First-principles data

perovskite BaSnO3
functional: r²SCAN+D3
B_0: 162 GPa
measured: bulk modulus 146 GPa (cubic, ceramic)

FeAl (space group Pm-3m)
functional: r²SCAN
B_0: 109 GPa
measured: bulk modulus 138 GPa (298 K, isothermal)

half-Heusler TiNiSn
functional: PET-MAD, Reuss's bound at 300 K, on a structure that the potential relaxed and DFT didn't
B_0: 116 GPa
measured: bulk modulus 124.9 GPa

braunite (Mn7SiO12)
functional: r²SCANh
B_0: 195 GPa

CrOCl (space group Pmmn)
functional: optB86b-vdW, Reuss's bound, as under hydrostatic pressure
B_0: 28 GPa
measured: bulk modulus 29 GPa (orthorhombic FeOCl-type layered ambient phase, single crystal, single-crystal x-ray diffraction in diamond anvil cell)

TmPO4 (space group I4_1/amd)
functional: PBE0, Reuss's bound, as under hydrostatic pressure
B_0: 151 GPa
measured: bulk modulus 135 GPa (zircon, high-pressure powder XRD)

calcite-type MgCO3
functional: vdW-DF2
B_0: 105 GPa
measured: bulk modulus 108 GPa (calcite-type rhombohedral, 300 K, powder XRD in diamond-anvil cell)

rock-salt MgO
functional: vdW-DF3-opt2
B_0: 157 GPa
measured: bulk modulus 163 GPa (periclase, adiabatic)